DFT results

We ran PBEsol on K2RhO2F [P-3m1] and found that its volume is 13.7 A^3/atom.

When AlPSSe3 [P1] is calculated with r2SCAN, the shear modulus (VRH average) is 15.78 GPa, the Young's modulus E in the Hill approximation is 38.70 GPa, the Poisson's ratio (Voigt–Reuss–Hill average) is 0.226, the longitudinal wave velocity of the polycrystalline aggregate is 3.562 km s⁻¹ and the shear sound speed (polycrystalline) is 2.119 km s⁻¹.

When 15R-zinc sulfide (biaxially strained by +1.5% in the (0001) plane) is calculated with PET-MAD-S 1.6 (machine-learned potential), the energy difference ΔE with respect to the unstrained lattice is 4.198 meV atom⁻¹ and the average of the two in-plane principal stresses (tension taken as positive) is 2.218 GPa.

We ran r2SCAN on HgAl2PbBr4 [C2/m] and found that its DOS within ~0.2 eV of E_F is 0.153 states/eV per atom.

When Ba2SrCaC4O12 [Pm] is calculated with r2SCAN (remark: doubtful), the m_h* (harmonic average over directions) is 2.675 m₀.

When LaSc5O9 [Cm] (uniaxial strain ε = -2.4% along [010]) is calculated with r2SCAN, the longest La bond length in the first coordination shell is 2.583 angstrom and the average transverse strain is 0.676 %.

When Ge2SSe [I4_1/amd] (under 2 GPa pressure) is calculated with WC, the computed electronic band gap is 0.00 eV. When Ge2SSe (alloy, Pnma) at ambient pressure is measured, the band gap is 1.28 eV (optical absorption).

When Cu2CdGeTe4 [I-42m] (uniaxial strain ε = +0.8% along [001]) is calculated with HSE06, the computed smallest direct gap is 0.733 eV, the energy difference ΔE with respect to the unstrained lattice is 0.220 meV atom⁻¹ and the uniaxial stress σ (positive in tension) is 0.306 GPa.

We ran SOGGA on Mg3ZrAg4 [P4/mmm] and found that its DOS within ~0.2 eV of E_F is 0.526 states/eV per atom.

When Hf2GaN [R3m] (at 7.5 GPa) is calculated with r2SCAN, the DOS within ~0.2 eV of E_F is 0.314 states/eV per atom, the mean magnitude of the group velocity on the Fermi surface is 5.643 10⁵ m/s, the Drude plasma energy ħω_p averaged over directions is 4.479 eV, the ab-plane unscreened plasma frequency is 4.917 eV, the ω_p ∥ c is 3.442 eV and the ρ_0λ averaged over transport directions is 15.42 10⁻¹⁶ Ω m².

When Ag2HfCl6 [R-3] is calculated with PBEsol, the electron effective mass m* is 1.26 m₀.

When barium zinc tungstate (Ba2ZnWO6) [I4/mmm] (using the Sr2ZnWO6 cell parameters) is calculated with HISS+SOC, the computed smallest direct gap is 5.580 eV.

When ZnNi2AuN [P4/mmm] is calculated with PBEsol+DMFT, the maximum long-time d-shell magnetic moment in the paramagnetic phase is 0.079 μB, the largest instantaneous d-shell moment m_inst is 1.023 μB and the quasiparticle mass enhancement factor m*/m_b is 1.370.

When Sc2HfGa5 [I4mm] is calculated with vdW-DF3-opt1 (remark: doubtful: it includes the strain energy of another functional's geometry), the heat of formation is -0.55 eV per atom.

We ran rMS-RPBEl on Ca3Pd2Au [P4/mmm] and found that its DOS within ~0.2 eV of E_F is 0.401 states/eV per atom.

When Ga2NP [P-4m2] is calculated with r2SCAN, the computed electronic band gap is 0.93 eV.

We ran PBEsol on Mg2PdO4 [Cmmm] and found that its m_h* (harmonic average over directions) is 1.865 m₀, its shear modulus (VRH average) is 73.88 GPa, its Young's modulus E in the Hill approximation is 183.7 GPa, its Poisson's ratio (Voigt–Reuss–Hill average) is 0.243 and its longitudinal wave velocity of the polycrystalline aggregate is 6.730 km s⁻¹.

We ran SevenNet-l3i5 (machine-learned potential) on Ba3InO4F [I4/mcm] and found that its volume is 19.0 A^3/atom.

When PdZnSb2 [P-3m1] is calculated with PBEsol, the DOS within ~0.2 eV of E_F is 0.384 states/eV per atom, the mean magnitude of the group velocity on the Fermi surface is 6.781 10⁵ m/s, the shear modulus (VRH average) is 29.23 GPa, the Young's modulus E in the Hill approximation is 78.76 GPa, the elastic constant C11 is 120.7 GPa and the elastic constant C12 is 77.10 GPa.

When lithium tetraiodoaluminate (LiAlI4) [I-4] (biaxially strained by -1% in the (100) plane) is calculated with WC, the volume is 39.5 A^3/atom.

When In2GaAlP3Sb [Cm] (biaxially strained by -2% in the (001) plane) is calculated with PET-OMAD-S (machine-learned potential), the lowest q = 0 optical phonon frequency ν_opt (minus sign if imaginary) is 49.22 cm^-1.

We ran MACE-MPA-0+D3(BJ) (machine-learned potential) on CsCuSe [Cmcm] (ε = +2.4% along [100], all other strain components zero) (remark: without LO-TO splitting) and found that its highest Γ-point phonon frequency is 322 cm^-1.

When AlHf4N4 [I4/m] is calculated with PBEsol, the volume is 12.1 A^3/atom.

We ran SevenNet-0 (machine-learned potential) on Cs2AuI [R-3m] and found that its shear modulus (VRH average) is 2.05 GPa, its Young's modulus E in the Hill approximation is 5.66 GPa, its elastic constant C11 is 12.07 GPa, its elastic constant C12 is 5.75 GPa, its elastic constant C13 is 7.51 GPa and its elastic constant C33 is 7.40 GPa.